## CdPbSe2 (space group P4/mmm)
SevenNet-0 (machine-learned potential) results
remark: without LO-TO splitting
top zone-centre optical mode: 103 cm-1

## rhombohedral ScZn2BiO6 (space group R3)
r²SCAN results
remark: without LO-TO splitting
top zone-centre optical mode: 642 cm-1

## triclinic Rb2InBiIBr5 (space group P1), keeping the K2InBiIBr5 lattice
PBEsol results
remark: without LO-TO splitting
top zone-centre optical mode: 147 cm-1

## MgMo2O4 (space group Fd-3m), at 3 GPa
PBEsol results
remark: without LO-TO splitting
top zone-centre optical mode: 765 cm-1

## WAlO4 (space group C2/m), -1% biaxial strain in the (001) plane
PBEsol results
remark: without LO-TO splitting
top zone-centre optical mode: 883 cm-1

## tetragonal MnFe2ZnN (space group P4/mmm), +2% biaxial strain parallel to (110), zero out-of-plane strain
PBEsol results
remark: without LO-TO splitting
top zone-centre optical mode: 546 cm-1

## monoclinic SrPb2O2Cl2 (space group C2/m)
rVV10 results
remark: without LO-TO splitting
top zone-centre optical mode: 404 cm-1

## CsRbMg2P2 (space group P4mm)
r²SCAN results
remark: without LO-TO splitting
top zone-centre optical mode: 339 cm-1

## monoclinic ordered Sc0.5In0.5N (space group Cm)
HISS results
remark: without LO-TO splitting
top zone-centre optical mode: 646 cm-1

## 8H-SiC (space group P63mc)
PBEsol results
remark: doubtful: a label or description may not fit the structure that was computed; without LO-TO splitting
top zone-centre optical mode: 943 cm-1
experiment: SiC (3C (zinc blende), F-43m): highest zone-centre phonon 797.5 cm⁻¹ (292 K, FTIR reflectance)

## rhombohedral ZnAl4Sb4S (space group R3m)
PBEsol results
remark: without LO-TO splitting
top zone-centre optical mode: 429 cm-1

## rhombohedral HgZn5S4Te2 (space group R3)
r²SCAN results
remark: without LO-TO splitting
top zone-centre optical mode: 312 cm-1

## Rb2PbCl6 (space group P-3m1), on the lattice of Cs2PbCl6
r²SCAN results
remark: without LO-TO splitting
top zone-centre optical mode: 265 cm-1

## hexagonal RuCuAl2 (space group P63mc)
MACE-MPA-0 (machine-learned potential) results
remark: without LO-TO splitting
top zone-centre optical mode: 351 cm-1

## monoclinic NaAlSe2 (space group C2/c), (001) plane strained biaxially by -0.8%
PET-OMat-S+D3(BJ) (machine-learned potential) results
remark: doubtful: it relaxed to a cell whose proportions differ from the given one's by over 8%; without LO-TO splitting
top zone-centre optical mode: 409 cm-1

## Mn3Al2Sn (space group P-3m1)
HSE06 results
remark: doubtful: it relaxed to a cell whose proportions differ from the given one's by over 8%; without LO-TO splitting
top zone-centre optical mode: 263 cm-1